First-principles data

HSE03 gives Sc3InN4 (Cmmm) a calculated width of the largest electronic gap close to EF of 1.663 eV and a calculated E_LUMO − E_HOMO of 1.663 eV.
PBE gives the (010) surface of CdZnF4 (Cmmm) (14.0 Å film) an electron affinity (EA) of 5.3 eV.
PBEsol gives the (110) Pt2Mo-type MoNi₂ surface (8.4 Å film) a mean nearest-neighbor separation of 2.501 angstrom, a slab thickness between the outermost nuclei of 6.218 angstrom and a min. internuclear distance of 2.487 angstrom.
PBEsol predicts that In₄HfGeSi₂O₁₄ (No. 8) has a me* of 0.34 m_0.
r2SCAN predicts that a neutral Mo_V center in MoVS₂Te₂ (No. 156) (24-atom cell) (remark: doubtful) has a near-Fermi-level density of states (DOS, window half-width ≈ 0.4 eV) of 0.255 states/eV per atom and a degree of spin polarisation around EF of -39.88 %.
Experimentally, InF3 (R-3c) has a volume of 15.19 Å³/atom (diffraction). PET-OMat-S (machine-learned potential) predicts that InF3 (R-3c) has a mean atomic volume of 16 A^3/atom.
PBE gives the (100) surface of Co2NiSi6 (Immm) (7.6 Å film) a near-Fermi-level density of states (DOS, window half-width ≈ 0.2 eV) of 0.540 states/eV per atom.
PBE predicts that CoAgAs₄ (No. 166) has a near-Fermi-level density of states (DOS, window half-width ≈ 0.4 eV) of 0.475 states/eV per atom.
Experimentally, BP (sphalerite, F-43m) has a density of 2.97 g/cm³ (theoretical (X-ray) density). rev-vdW-DF2 predicts that BP (No. 194) has a lattice parameter along the a axis of 3.210 angstrom, a unit-cell parameter c of 7.132 angstrom, a D_calc of 2.180 g cm⁻³, a mean nearest-neighbor separation of 1.853 angstrom and an average interlayer spacing of 3.566 angstrom.
LDA predicts that the (112̄0) Cd₂ZnS₂Se surface (No. 156) (8.3 Å film) has an electron affinity (EA) of 4.5 eV.
r2SCAN gives IrPtPd2Si4 (Pm) a lattice parameter along the a axis of 5.533 angstrom, a b-axis length of 3.520 angstrom, a unit-cell parameter c of 6.043 angstrom and a conventional-cell β of 90.51 °.
PBE gives a neutral V_O center (site 2 of 8) in ordered Hf₀.₇₅Zr₀.₂₅O₂ (No. 1) (24-atom cell, from the pure elements) an E_form of 6.2 eV.
LDA gives a 2D sheet of ordered GaSe₀.₅S₀.₅ a lattice parameter along the a axis of 3.632 angstrom, a mean nearest-neighbor separation of 2.382 angstrom, a thickness between the outermost atoms of 4.680 angstrom and a mean Se–neighbor distance (3 nearest neighbors) of 2.422 angstrom.
PBE gives a Pd_Pt center in L10 PtZn (25% Pd) a lattice parameter along the a axis of 2.891 angstrom, a unit-cell parameter c of 3.486 angstrom, an average bond length at the dopant site (12 nearest neighbors) of 2.755 angstrom and a ΔV/V (per-atom volumes) of -0.376 %.
LDA gives a neutral Fᵢ center in ordered W₀.₅Mo₀.₅Te₂ (No. 187) (24-atom cell, from the pure elements) (remark: doubtful: it includes the strain energy of another functional's geometry) an E_form of -1.7 eV.
MACE-MPA-0+D3(BJ) (machine-learned potential) gives Sb substituting for Se in Hf3S4Se2 (P-3m1) (1 in 8) a substitutional energy of 2.3 eV.
PBE predicts that the (112̄0) RuCoNi surface (No. 156) (6.5 Å film) has a surface energy σ of 2.4 J m⁻².
revTPSS predicts that PdPtSTe (No. 25) (remark: doubtful) has a near-Fermi-level density of states (DOS, window half-width ≈ 0.4 eV) of 0.191 states/eV per atom.
PBE predicts that antifluorite K₂Te has an ε(0) of 6.
PBEsol gives Hf substituting for Ta in Ba2LaTaO6 (R-3) (1 in 4) a lattice parameter along the a axis of 6.133 angstrom, a unit-cell parameter c of 14.69 angstrom, an average bond length at the dopant site (6 nearest neighbors) of 2.073 angstrom and a ΔV/V (per-atom volumes) of 0.614 %.
PBEsol gives Mg₆Zn₆S₅ClSe₆ (No. 8) (far pair) (remark: doubtful: it includes the strain energy of another functional's geometry) an energy of the pair relative to the two isolated defects of 0.119 eV.
rVV10 gives a sheet of Mn2SbPSe6 (R3) (1 layer) a vacuum work function of 5.0 eV.
PBE+D3(BJ) predicts that a B_Si center (4-fold site) in γ-Si₃N₄ (1 in 12) (remark: doubtful: it includes the strain energy of another functional's geometry) has a substitutional energy of 3.5 eV.
PBE predicts that a (001)-oriented slab of Ti₃GaAl₂ (about 14 Å thick ({101} on the underlying tetragonal axes), with Sn for the outermost Al) has a mean nearest-neighbor separation of 2.771 angstrom, a thickness between the outermost atoms of 12.61 angstrom and a separation between a replacement atom and the closest atom in the rest of the thin film of 2.896 angstrom.